Calculated properties

orthorhombic Ni3Pd3FeMn in Amm2, no. 38 (+1.5% (001) biaxial strain) was studied in GGA-PBEsol, where its mean atomic volume equals 13 Å^3/atom.

cubic SnHfSrBaO6 in F-43m, no. 216 was studied in MACE-MPA-0 (machine-learned potential), where its mean atomic volume equals 14 Å^3/atom.

hexagonal AlGaIn2O6 in P-6m2, no. 187 (-1.6% uniaxial strain parallel to [0001]) was studied in GGA-PBE, where its mean atomic volume equals 12 Å^3/atom.

Within GGA-PBEsol, trigonal SnFe6Ge2Si3 in P3m1, no. 156 (+1.2% uniaxial strain parallel to [0001]) is found to have a mean atomic volume of 14 Å^3/atom.

As measured, unstrained HgS (F-43m) has a volume of 25.05 Å³/atom (diffraction). hexagonal HgS in P63mc, no. 186 (+1.5% (0001) biaxial strain) was studied in Stillinger-Weber (force field), where its mean atomic volume equals 26 Å^3/atom.

trigonal TiSi3O8 in P3m1, no. 156 (+4.5% (10-10) biaxial strain) was studied in GGA-PBEsol, where its mean atomic volume equals 20 Å^3/atom.

orthorhombic Ni3CoSi8 in Pmmm, no. 47 (15 GPa) was studied in PET-OMat-S (machine-learned potential), where its mean atomic volume equals 12 Å^3/atom.

As measured, MgGeO3 (C2/c) has a volume of 10.88 Å³/atom (293 K, diffraction). Within GGA-PBEsol, perovskite MgGeO3 in Pnma is found to have a mean atomic volume of 9 Å^3/atom.

As measured, NaO4I (I41/a) has a volume of 14.18 Å³/atom (diffraction). scheelite-type NaO4I was studied in DFT-LDA, where its mean atomic volume equals 13 Å^3/atom.

Within RPBE, cubic NbTaK2O6 in Fm-3m, no. 225 is found to have a mean atomic volume of 13 Å^3/atom.

Within MACE-MPA-0+D3(BJ) (machine-learned potential), tetragonal ordered Ga0.8Al0.2As in I-4m2, no. 119 is found to have a mean atomic volume of 23 Å^3/atom.

Experimentally, unstrained Mn2LaSi2 (I4/mmm) has a volume of 18.03 Å³/atom (diffraction). Within GGA-PBE, tetragonal Mn2LaSi2 in I4/mmm, no. 139 (+1.5% uniaxial strain parallel to [110]) is found to have a mean atomic volume of 17 Å^3/atom.

Within MACE-MPA-0 (machine-learned potential), BaSnHf2O6 in Pmm2 is found to have a mean atomic volume of 15 Å^3/atom.

As measured, unstrained Si3N4 (P31c) has a volume of 10.49 Å³/atom (diffraction). Within PET-OMat-S+D3(BJ) (machine-learned potential), α-Si3N4 (-1.2% uniaxial strain parallel to [0001]) is found to have a mean atomic volume of 10 Å^3/atom.

monoclinic H4MgZnO4 in C2/m, no. 12 (+1.5% uniaxial strain parallel to [010]) was studied in PBE+D3(BJ), where its mean atomic volume equals 8 Å^3/atom.

tetragonal AlTi5I2 in I4/mmm, no. 139 (-1% uniaxial strain parallel to [001]) was studied in DFT-LDA, where its mean atomic volume equals 21 Å^3/atom.

Experiment gives ZrS (P4/nmm) a volume of 19.88 Å³/atom (diffraction). hexagonal ZrS in P63/mmc, no. 194 was studied in GGA-PBE, where its mean atomic volume equals 18 Å^3/atom.

rhombohedral Ga3In2As3Sb2 in R3m, no. 160 was studied in DFT-LDA, where its mean atomic volume equals 27 Å^3/atom.

Within r²SCAN, orthorhombic VNbTa2Ti2C6 in Amm2, no. 38 (-3% uniaxial strain parallel to [001]) is found to have a mean atomic volume of 10 Å^3/atom.

Within r²SCAN, orthorhombic Sn2Au2CuAg in Cmcm, no. 63 is found to have a mean atomic volume of 19 Å^3/atom.

Within GGA-PBEsol, trigonal Pb7Si in P3m1, no. 156 is found to have a mean atomic volume of 38 Å^3/atom.

Within SevenNet-0 (machine-learned potential), trigonal In3AsSb2 in P3m1, no. 156 (+1% (0001) biaxial strain) is found to have a mean atomic volume of 35 Å^3/atom.

Within GGA-PBEsol, PbCd6HgSe8 in Pm (+1.5% biaxial strain in the (001) plane) is found to have a mean atomic volume of 30 Å^3/atom.

Within GGA-PBE, In2CoNiBi2 in R3m (+0.75% uniaxial strain along [0001]) is found to have a mean atomic volume of 22 Å^3/atom.